First-principles data

* HfSi5C4Ge2 in Pmm2: GFN1-xTB (tight binding) calculated energy gap 0.18 eV
* ordered Cd0.5Hg0.5Se in P3m1: r2SCAN+SOC (remark: doubtful: so small a gap may close between the k-points) calculated energy gap 0.07 eV
* BaCaZr2O6 in P4/mmm, started as P4/mmm (form 2): LDA (VWN) calculated energy gap 3.18 eV
* WSe2, two-dimensional structure: HSEsol calculated energy gap 2.27 eV
* LaYO3 in P-3m1: RPBE calculated energy gap 3.56 eV
* monteponite (CdO): r2SCAN0 calculated energy gap 1.82 eV; vs measured: optical gap 2.3 eV (undoped)
* Pb2Hg2SeTe3 in Cm, -1.2% uniaxial strain along [010]: HSE06@PBE calculated energy gap 1.19 eV
* Ga3AlP3Sb in P3m1, +1.5% biaxial strain in the (10-10) plane: PBEsol calculated energy gap 0.00 eV
* B2 AuCd: r2SCAN+rVV10 calculated energy gap 0.00 eV
* ordered Ge0.25Si0.75 in Imm2, +1.5% biaxial strain in the (010) plane: PBEsol calculated energy gap 0.26 eV
* ordered In1.5Ga0.5O3 in R-3, R-3 order with 50% unlike pairs: PBE+D3(BJ) calculated energy gap 1.28 eV
* HfCl4 in P2/c, -1% uniaxial strain along [001]: optB88-vdW calculated energy gap 3.94 eV
* Hg2GeSe4 in I-4: r2SCAN calculated energy gap 0.80 eV; vs measured: band gap 1.17 eV (low-temperature tetragonal)
* CsCNS in Pnma, +2.4% shear strain between [010] and [001]: PBEsol+D3(BJ) calculated energy gap 3.90 eV
* NaCuB2Te4 in I422: PBE calculated energy gap 0.00 eV
* Sr3Au2 in R-3, +1.12% shear strain between [0001] and [11-20]: PBEsol calculated energy gap 0.00 eV
* Pb2HfNbO6 in Pmm2: revTPSS calculated energy gap 0.00 eV
* MgZnBr4 in Cmmm: B3LYP calculated energy gap 3.69 eV
* La2In in P63/mmc, on the lattice of Gd2In: revPBE calculated energy gap 0.00 eV
* cubic perovskite CsCaCl3 in Pm-3m, +3% biaxial strain in the (110) plane, other dimensions held: r2SCAN+rVV10 calculated energy gap 5.90 eV
* VHf2NbO8 in I-4: PBEsol calculated energy gap 0.00 eV
* LuCuNBr in P3m1, on the lattice of LuCuNI: HSE06 calculated energy gap 2.98 eV
* MoWS2Se2 in P-6m2: PBE0@PBE calculated energy gap 1.92 eV; vs measured: MoWS2Se2 (alloy, P63/mmc): optical gap 1.74 eV (nanostructure, UV-Vis absorbance)
* BaGeO3 in P63/mmc: HSE06@PBE calculated energy gap 5.51 eV
* RbO in P-62m: r2SCAN calculated energy gap 2.46 eV
* ZnTe in F-43m: rSCAN calculated energy gap 1.82 eV; vs measured: band gap 2.26 eV
* LaRe2SiC in Cmcm: PW91 calculated energy gap 0.00 eV
* MoB2 in P63/mmc, +3% biaxial strain in the (11-20) plane: AM05 calculated energy gap 0.00 eV; vs measured: unstrained MoB2 (phase not stated): band gap 0 eV (a metal, no gap)
* ScGa2Al2N5 in R3m, at 10 GPa: PBEsol calculated energy gap 2.82 eV
* příbramite (CuSbSe2): B3LYP calculated energy gap 1.61 eV; vs measured: band gap 1.09 eV (approximate value)
* In3GaAsSb3 in Pmm2, +5.4% shear strain between [100] and [010]: HSE06 (remark: doubtful: the step to a band edge, which was taken from another method's bands, may not hold here) calculated energy gap 0.00 eV
* Li2TiF6 in P42/mnm: B3LYP calculated energy gap 6.82 eV